Computed values

When a sheet of alpha-PtO2 in P-3m1 (3 layers) is calculated with HSE06@PBE, the CBM depth below vacuum is 5.2 eV.
We ran DFT-PBE on a (0001)-oriented rhombohedral Rh2O3 surface in R-3c, No. 167 (9.3 Å thin film) and found that its CBM depth below vacuum is 4.5 eV.
We ran DFT-PBE on a (11-20)-oriented trigonal ordered Cd0.5Mg0.5Te surface in P3m1, No. 156 (9.3 Å thin film) and found that its CBM depth below vacuum is 3.7 eV.
When a (010)-oriented monoclinic ZrO2 surface in P21/c, No. 14 (10.5 Å thin film) is calculated with HSE06@PBE, the CBM depth below vacuum is 1.3 eV. Experiment gives ZrO2 (phase not stated) an electron affinity of 2.07 eV.
We ran DFT (LDA) on a (0001)-oriented rhombohedral ordered Si0.5Sn0.5 surface in R-3m, No. 166 (H-passivated thin film, t = 13.7 Å) and found that its CBM depth below vacuum is 4.1 eV.
When a two-dimensional structure of monoclinic ordered Sn0.5Ge0.5Se in P21/m, No. 11 (thickness of 4 layers) is calculated with vdW-DF-cx, the CBM depth below vacuum is 4.1 eV.
When a two-dimensional structure of rhombohedral ordered Hf0.5Zr0.5NI in R3m, No. 160 (thickness of 3 layers) is calculated with DFT (LDA) (remark: doubtful), the CBM depth below vacuum is 4.4 eV.
When a (001)-oriented monoclinic CdSnO3 surface in C2/m, No. 12 (14.1 Å thin film) is calculated with DFT-PBEsol, the CBM depth below vacuum is 6.1 eV.
When the (111) facet of cuprite (Cu2O) (9.8 Å thin film) is calculated with HSEsol, the CBM depth below vacuum is 3.9 eV. Experiment gives Cu2O (cuprite, Pn-3m) an electron affinity of 3.2 eV.
When the (11-20) surface of CuPt-ordered GaAlAs2 in R3m (4.0 Å film) is calculated with HSE06@PBE, the CBM depth below vacuum is 3.4 eV.
When a (11-20)-oriented hexagonal Y2ScAlO6 surface in P-6m2, No. 187 (5.3 Å thin film) is calculated with WC, the CBM depth below vacuum is 1.6 eV.
When a (110)-oriented zincblende AlP surface in F-43m, No. 216 (5.8 Å thin film) is calculated with DFT (r2SCAN), the CBM depth below vacuum is 5.2 eV.
We ran SCAN on a sheet of InGaSeTe in R3m (2 layers) (remark: doubtful) and found that its CBM depth below vacuum is 3.6 eV.
When a (11-20)-oriented trigonal ordered Cd0.5Hg0.5Te surface in P3m1, No. 156 (9.2 Å thin film) is calculated with PBE+D3, the CBM depth below vacuum is 4.0 eV.
We ran DFT-PBEsol on a (100)-oriented orthorhombic ordered Hf0.5Ti0.5O2 surface in Pmn21, No. 31 (3.9 Å thin film) and found that its CBM depth below vacuum is 3.3 eV.
We ran r²SCAN+rVV10 on a (11-20)-oriented rhombohedral PbSnSTe surface in R3m, No. 160 (4.3 Å thin film) and found that its CBM depth below vacuum is 3.4 eV.